First-principles data

Task: estimate the MACE-MPA-0+D3(BJ) (machine-learned potential) result for AgAlCOCl₄ in P-1.
Answer: volume per atom 25.3 Å³ per atom

Task: estimate the PET-MAD-S 1.6 (machine-learned potential) result for Mg4CdS5 in R3m.
Answer: GH 19.77 GPa, isotropic Young's modulus in the Voigt–Reuss–Hill (VRH) scheme 53.29 GPa, elastic constant C11 91.22 GPa, elastic constant C12 44.83 GPa, elastic constant C13 38.47 GPa and elastic constant C33 99.18 GPa

Task: estimate the SCAN0 result for Li₂SiS₃ in Cmc2₁.
Answer: calculated minimum vertical band gap 5.350 eV

Q: What does MACE-MPA-0 (machine-learned potential) give for Ca₂PbWO₆ in C2/m?
A: The ΘD (elastic) is 327.3 K.

Q: What does PET-MAD-S 1.6 (machine-learned potential) give for B2 LiPd (+2% biaxial strain in the (111) plane)?
A: The wavenumber of the lowest-lying optical phonon at the Brillouin zone centre (negative if imaginary) is 352.4 1/cm.

Q: What does LDA give for hexagonal molybdenum phosphide (+0.8% uniaxial strain along [1-100])?
A: The volume per atom is 14.0 Å³ per atom.
Experimentally, unstrained MoP (P-6m2) has a volume of 14.35 Å³/atom (diffraction).

Task: estimate the r2SCAN+rVV10 result for V5Cr in Cmmm.
Answer: N(E) within ~0.4 eV of EF 1.315 states/eV per atom

Task: estimate the WC result for Cr2WRh9 in P-3m1.
Answer: magnetic moment per atom 0.26 Bohr magnetons per atom

Q: What does PBEsol+SOC give for PrScPt₂Zn in F222?
A: The N(E) within ~0.4 eV of EF is 1.708 states/eV per atom, the largest local spin magnetic moment μ_spin is 1.958 Bohr magnetons and the maximum absolute m_orb over all atomic sites is 1.776 Bohr magnetons.

Task: estimate the LDA+SOC result for SnPbGe₇Si in Cm.
Answer: N(E) within ~0.4 eV of EF 0.097 states/eV per atom

Task: estimate the DD-r2SCANH result for RbKPdH₂ in I4mm.
Answer: calculated band gap 2.16 eV

Task: estimate the LDA result for PtNiSi in P42/mmc (remark: without LO-TO splitting).
Answer: highest phonon wavenumber at q = 0 (without LO–TO splitting) 441 1/cm

Task: estimate the r2SCANh result for zinc-blende SiGe in F-43m (at 3 GPa).
Answer: calculated band gap 1.15 eV
Measurements on Si0.5Ge0.5 (alloy, amorphous) find an optical gap of 1.45 eV (film, hydrogenated a-Si,Ge:H, about 50 at.% Ge, glow discharge, Tauc plot).

Task: estimate the r2SCAN+rVV10 result for Tl₂SrPb₂Se₄ in C2/m.
Answer: volume per atom 31.4 Å³ per atom

Task: estimate the LDA result for SiGe3O8 in P2/m.
Answer: calculated band gap 2.13 eV

Q: What does r²SCAN give for HgZn₅Te₆ in P3m1?
A: The density is 6.030 g cm⁻³, the avg. NN distance rNN is 2.661 Å, the a-axis length is 4.369 Å, the lattice constant c is 21.54 Å and the Te-site bond length averaged over the 4 nearest neighbours is 2.683 Å.

Task: estimate the HSE06 result for aluminum niobate (AlNbO₄) in P2/c (-1% biaxial strain in the (100) plane).
Answer: calculated minimum vertical band gap 4.964 eV

Q: What does r²SCAN give for PtHgF₆ in R-3?
A: The volume per atom is 14.1 Å³ per atom.

Task: estimate the PBEsol result for Mn₂Ge in P6₃/mmc (+0.5% biaxial strain in the (0001) plane).
Answer: N(E) within ~0.2 eV of EF 0.931 states/eV per atom, spin polarization around the Fermi energy -18.60 %, largest local spin magnetic moment μ_spin 2.213 Bohr magnetons, E_strained − E_unstrained 0.797 meV per atom and mean in-plane stress σ∥ (positive = tensile) 2.191 GPa

Q: What does HSE06 give for Cd₄Zn₃Te₇ in R3m?
A: The calculated minimum vertical band gap is 1.619 eV.

Task: estimate the HSE06 result for HfSn₃O₈ in I-42m (remark: doubtful: the cell and its end members may not have kept one structure).
Answer: ΔE_mix vs. P42/nmc HfO₂ and P42/nmc SnO₂ -9.426 meV per atom

Q: What does LDA give for In2Al4P5As in P3m1 (on the lattice of Ga2Al4P5As)?
A: The calculated minimum vertical band gap is 1.956 eV.

Q: What does MS1 give for Ba2ZnAsP in Ima2?
A: The hole conductivity effective mass (directional harmonic mean) is 0.490 m_e and the ΔE_mix vs. Ibam Ba₂ZnAs₂ and Ibam Ba₂ZnP₂ is 2.888 meV per atom.

Task: estimate the HSE06 result for TaWMo₄ in Cmmm (-3% biaxial strain in the (010) plane).
Answer: N(E) within ~0.2 eV of EF 0.377 states/eV per atom, E_strained − E_unstrained 55.94 meV per atom and mean in-plane stress σ∥ (positive = tensile) -18.56 GPa